| Compound | Space group | System | Method | Remark | Result | experimental value |
|---|---|---|---|---|---|---|
| Pd12AgSn3 | P4/mmm | Sb atom occupying a Sn lattice site (site 1 of 2), 1/6 substitution | r²SCAN+SOC | doubtful: it includes the strain energy of another functional's geometry | substitution energy 0.3 eV | - |
| TiRh2Al3 | - | (110) film, about 8 Å thick (on the ordered crystal's own axes), with Ru for the outermost Al | PBEsol | doubtful | highest spin magnetic moment among all atomic sites 0.871 μ_B | - |
| Sc3Pt2Zn9 | C2/m | neutral Sc vacancy defect (next to 4 Pt and 12 Zn), periodic cell with 28 atoms | PBEsol | - | DOS near EF (about ±0.4 eV) 0.492 states/eV per atom | - |
| Rb2GeBr2I2(001) | I4/mmm | film thickness 9.1 Å | HSE06 | - | surface energy per unit area 0.1 J m-2 | - |
| AgIn(100) | P21/m | film thickness 13.0 Å | PET-OMAD-S (machine-learned potential) | - | surface energy per unit area 0.6 J m-2 | - |
| NiGa2O4 | I41/amd | Pb atom occupying a Ga lattice site, 1/8 substitution | r2SCAN | doubtful: the cells may be in different spin or electronic states, so their differences needn't come from the stated change | DOS near EF (about ±0.4 eV) 0.177 states/eV per atom; spin polarization near the Fermi level -80.37 %; highest spin magnetic moment among all atomic sites 1.647 μ_B | - |
| La5Si2O12 | C2/m | - | PBEsol | - | formation enthalpy -3.1 eV/atom | - |
| GaTeSiAs | P3m1 | - | HSE06+D3 | - | calculated band-gap energy 1.0 eV | - |
| Co3AgCu2 | Pm | - | PBEsol | - | DOS near EF (about ±0.4 eV) 0.912 states/eV per atom; spin polarization near the Fermi level -65.62 %; arithmetic mean of the Voigt and Reuss shear moduli 71.38 GPa; Young's modulus (Voigt–Reuss–Hill average) 188.8 GPa; highest spin magnetic moment among all atomic sites 1.677 μ_B; Hill-averaged Poisson ratio 0.323 | - |
| Sr3Pd4Sb4 | Pmmm | neutral Pd-on-Sb antisite (10-fold site), 33-atom cell, from the pure elements | rev-vdW-DF2 | doubtful: it includes the strain energy of another functional's geometry | formation energy E_f 1.2 eV | - |
| Co2Ir3Al5 | C2/m | - | PBEsol | - | DOS near EF (about ±0.4 eV) 0.411 states/eV per atom | - |
| Ba3Au2Ge4 | - | (001) film, about 9 Å thick (on the ordered crystal's own axes), with La for the outermost Ba | rev-vdW-DF2 | - | DOS near EF (about ±0.2 eV) 0.815 states/eV per atom | - |
| SrAu2AgZn2(10-10) | P-3m1 | film thickness 11.6 Å | LDA | doubtful | DOS near EF (about ±0.2 eV) 0.404 states/eV per atom | - |
| La7Bi3N2 | Cmmm | (100) surface, 7.7 Å film | HISS | doubtful: it includes the strain energy of another functional's geometry | surface energy per unit area 0.7 J m-2 | - |
| IrNiO4 | I41md | (110) surface, 6.6 Å film | PBEsol | - | DOS near EF (about ±0.2 eV) 0.734 states/eV per atom; spin polarization near the Fermi level 4.50 % | - |
| Ba3LaRuZnO8 | Amm2 | - | HLE16 | - | highest spin magnetic moment among all atomic sites 2.076 μ_B | - |
| tetragonal GeS2 | I-42d | - | PBEsol | - | bulk modulus 21 GPa | GeS2 (amorphous): bulk modulus = 13.5 GPa |
| BaCu2Se2 | P-3m1 | - | HSE06 | - | calculated Eg (direct) 1.669 eV | BaCu2Se2 (Pnma): band gap = 1.8 eV (powder, 295 K, diffuse reflectance) |
| Hf2AlGa5 | Cmmm | - | BEEF-vdW | - | cell volume per atom 17 Å3/atom | - |
| RbAg3Te2 | C2/m | (110) surface, 8.7 Å film | TM | - | VBM depth below vacuum 3.8 eV | - |
| K2N2F | C2/m | (010) surface, 3.8 Å film | r2SCAN | - | DOS near EF (about ±0.2 eV) 0.951 states/eV per atom | - |
| Sc4Co2Au(0001) | R-3m | film thickness 14.2 Å | WC | - | calculated band-gap energy 0.0 eV | - |
| CsK2Cu3Sb2 | R-3m | neutral K interstitial, 32-atom cell, chemical potentials of the pure elements | optB88-vdW | doubtful: it includes the strain energy of another functional's geometry | formation energy E_f 0.6 eV | - |
| TaSn2PtSe8 | P3m1 | - | rVV10 | - | formation enthalpy -0.4 eV/atom | - |
| Sr3PtAl3Sn2 | P-62m | - | LDA (VWN) | - | calculated band-gap energy 0.0 eV | - |
| kesterite Cu2ZnGeS4 | I-4 | Ag atom occupying a Cu lattice site (site 1 of 2), 1/8 substitution | PET-MAD-S 1.6 (machine-learned potential) | - | substitution energy 0.6 eV | - |
| Ge2Si10H3 | - | nanosheet, outermost H replaced by Br | TM | - | calculated band-gap energy 0.5 eV | - |
| MgVI4 | P2/m | nanosheet, 1L | MS1 | - | highest spin magnetic moment among all atomic sites 2.653 μ_B | - |
| BeZnGe2As4(100) | I-4 | film thickness 8.3 Å | HISS | - | calculated Eg (direct) 1.355 eV | - |
| TiAu4 | C2/m | Li atom occupying an Au lattice site, 1/24 substitution | HSE06 | doubtful: the average over energy may be far from the value at the Fermi level itself, and can even change the other way | DOS near EF (about ±0.4 eV) 0.422 states/eV per atom | - |
| Ba2V3O9 | P21 | - | optB86b-vdW | doubtful: it includes the strain energy of another functional's geometry | formation enthalpy -2.9 eV/atom | - |
| TlCdSbCl6(11-20) | P312 | film thickness 6.8 Å | r2SCAN | - | electron affinity χ 3.4 eV | - |